Simulation summary

Tersoff (force field) predicts that GeSi3 (P3m1) (+1.6% [0001] uniaxial strain) has a volume of 20.8 Å³ per atom.
PET-MAD-S 1.6+D3(BJ) (machine-learned potential) gives WMoSe2Te2 (P3m1) (under biaxial strain of +2.25% in the (0001) plane) a volume of 23.6 Å³ per atom.
PET-OMAD-S (machine-learned potential) gives ZrMoS5 (Pm) a volume of 22.0 Å³ per atom.
DFT-PBEsol gives PtNiGeSi (Pm) (under biaxial strain of +1% in the (100) plane) a volume of 14.1 Å³ per atom.
MACE-MPA-0 (machine-learned potential) gives BaPbZr2S6 (P4/mmm) a volume of 25.3 Å³ per atom.
DFT-PBEsol predicts that ZrNb5N6 (R32) (under biaxial strain of +1.5% in the (10-10) plane) has a volume of 10.8 Å³ per atom.
SevenNet-l3i5 (machine-learned potential) gives NbRu3O8 (Cmmm) a volume of 11.2 Å³ per atom.
DFT-PBEsol predicts that Nb6AlSb (Pm-3) has a volume of 17.9 Å³ per atom.
EAM (force field) predicts that dhcp Al (P63/mmc) (+3% biaxial strain in the (0001) plane) has a volume of 16.9 Å³ per atom. In the lab, unstrained Al (Fm-3m) shows a volume of 16.60 Å³/atom (diffraction).
DFT-PBE gives Bi2Te (P-3m1) (under biaxial strain of +1.5% in the (0001) plane) a volume of 35.9 Å³ per atom.
SevenNet-0 (machine-learned potential) gives germania (C2/c) a volume of 16.7 Å³ per atom. Experimentally, GeO2 (P42/mnm) has a volume of 9.20 Å³/atom (diffraction).
PET-OMat-S+D3(BJ) (machine-learned potential) gives Ga5Al3Se8 (P3m1) (under biaxial strain of -1% in the (0001) plane) a volume of 24.1 Å³ per atom.
DFT-PBE gives Pt3Cd3In2 (Pmm2) (-1% [010] uniaxial strain) a volume of 18.9 Å³ per atom.
MACE-MPA-0 (machine-learned potential) predicts that RuNbO4 (Cmmm) has a volume of 11.7 Å³ per atom.
DFT-PBEsol predicts that Pd5PtGe3 (Amm2) (-3% biaxial strain in the (001) plane) has a volume of 14.6 Å³ per atom.
DFT (LDA) predicts that calcium carbonate (Ama2) (at 5 gigapascals) has a volume of 10.5 Å³ per atom. Experimentally, CaCO3 (Ama2) at ambient pressure has a volume of 12.51 Å³/atom (293 K, diffraction).
DFT-PBEsol gives Sr2CdWS6 (I4/m) a volume of 22.3 Å³ per atom.
MACE-MPA-0 (machine-learned potential) predicts that ReRu (Pm-3m) has a volume of 14.8 Å³ per atom.
DFT-r2SCAN gives KSr2AsCl2 (P-6m2) a volume of 31.8 Å³ per atom.
DFT-PBEsol gives TiMo3Ge8 (Pm) (-2% uniaxial strain along [100]) a volume of 15.5 Å³ per atom.
DFT-PBEsol gives TiSiC2 (P63mc) a volume of 11.6 Å³ per atom.
GFN1-xTB (tight binding) gives SnSi7 (P-43m) a volume of 23.0 Å³ per atom.
SevenNet-l3i5 (machine-learned potential) gives SrPbTa2O6 (Fm-3m) a volume of 13.6 Å³ per atom.
DFT-PBE predicts that Al4SbAs3 (P-43m) (+0.75% biaxial strain in the (001) plane) has a volume of 25.3 Å³ per atom.